Task: estimate the HSE06 hybrid DFT result for AgPbH2Cl8 (space group P-1).
Answer: calculated minimum direct band gap 1.71 eV and calculated SOC-corrected band gap 1.69 eV

In the lab, Dy2O3 (Ia-3) shows a band gap of 4.9 eV (optical edge).
Task: estimate the HSE06 hybrid DFT result for C-type Dy2O3 (remark: 4f levels left out).
Answer: calculated minimum direct band gap 5.51 eV

Task: estimate the HSE06 hybrid DFT result for CaWF6 (space group R-3).
Answer: calculated minimum direct band gap 2.17 eV

Task: estimate the HSE06 hybrid DFT result for Sr2AsH (space group P21/c).
Answer: calculated minimum direct band gap 2.34 eV and calculated SOC-corrected band gap 2.14 eV

Q: What does HSE06 hybrid DFT give for Fr2LiMoBr6 (space group Fm-3m)?
A: The calculated minimum direct band gap is 2.98 eV.

Task: estimate the HSE06 hybrid DFT result for C2H3F2NO (space group P21/c).
Answer: calculated minimum direct band gap 6.26 eV and calculated SOC-corrected band gap 6.15 eV

Task: estimate the r²SCAN+rVV10 result for K3NbO2S2 (space group Fmm2).
Answer: calculated minimum direct band gap 3.54 eV

Task: estimate the HSE06 hybrid DFT result for CsNaHg2Br6 (space group R-3).
Answer: calculated minimum direct band gap 3.28 eV, calculated SOC-corrected band gap 3.13 eV and calculated minimum direct band gap with spin-orbit coupling 3.15 eV

Task: estimate the r2SCAN meta-GGA result for CdVSbO6 (space group P-31c).
Answer: calculated minimum direct band gap 2.04 eV and calculated SOC-corrected band gap 1.85 eV

Q: What does HSE06 hybrid DFT give for Li2FeF4 (space group P21/c)?
A: The calculated minimum direct band gap is 4.35 eV.

Task: estimate the HSE06 hybrid DFT result for Na3Dy2YTe6 (space group C2/m) (remark: 4f levels left out).
Answer: calculated minimum direct band gap 2.46 eV, calculated SOC-corrected band gap 1.49 eV and calculated minimum direct band gap with spin-orbit coupling 2.33 eV

In experiments on Mg2SiO4 (forsterite, Pnma), the band gap is 8.8 eV (298 K, approximate value).
Task: estimate the GW (G0W0@r²SCAN) result for Mg2SiO4 (space group Fd-3m).
Answer: calculated minimum direct band gap 8.66 eV, QP weight at the VBM 0.82 and QP renormalization factor Z_CBM 0.86

Q: What does HSE06 hybrid DFT give for Li2MoO3 (space group C2/m)?
A: The calculated minimum direct band gap is 1.50 eV.

Task: estimate the HSE06 hybrid DFT result for Cs2BaCd2O4 (space group C2/m).
Answer: calculated minimum direct band gap 2.87 eV and calculated SOC-corrected band gap 2.80 eV

Q: What does HSE06 hybrid DFT give for CsZnScTe3 (space group Cmcm)?
A: The calculated minimum direct band gap is 1.73 eV, the calculated SOC-corrected band gap is 1.46 eV and the calculated minimum direct band gap with spin-orbit coupling is 1.46 eV.

Q: What does HSE06 hybrid DFT give for NpSCl (space group Pmmn)?
A: The calculated minimum direct band gap is 3.05 eV.

Q: What does HSE06 hybrid DFT give for CsAg3HfS4 (space group P-43m)?
A: The calculated minimum direct band gap is 3.23 eV, the calculated SOC-corrected band gap is 2.33 eV and the calculated minimum direct band gap with spin-orbit coupling is 3.17 eV.

Q: What does r2SCAN meta-GGA give for BaHAsO4·H2O (space group Pbca)?
A: The calculated minimum direct band gap is 4.96 eV.

Q: What does HSE06 hybrid DFT give for FeBr2Cl (space group Imm2)?
A: The calculated minimum direct band gap is 2.51 eV.

Q: What does HSE06 hybrid DFT give for TlFe2Br8 (space group C2/m)?
A: The calculated minimum direct band gap is 0.89 eV and the calculated SOC-corrected band gap is 0.87 eV.

Q: What does HSE06 hybrid DFT give for SnTe2 (space group Ibam)?
A: The calculated minimum direct band gap is 0.90 eV, the calculated SOC-corrected band gap is 0.29 eV and the calculated minimum direct band gap with spin-orbit coupling is 0.94 eV.

Q: What does r²SCAN+rVV10 give for C7H12AgN5S3 (space group P-1)?
A: The calculated minimum direct band gap is 3.80 eV.

Task: estimate the HSE06 hybrid DFT result for Ra2GdAg5S6 (space group C2/m).
Answer: calculated minimum direct band gap 2.30 eV and calculated SOC-corrected band gap 2.29 eV

Q: What does HSE06 hybrid DFT give for K2NaTiF6 (space group Immm)?
A: The calculated minimum direct band gap is 3.26 eV.